r2SCAN predicts that alpha-cristobalite silicon dioxide (space group P4$_1$2$_1$2) has a volume of 14.3 Å³ per atom. Experimentally, it has a volume of 14.27 Å³/atom (296 K, diffraction).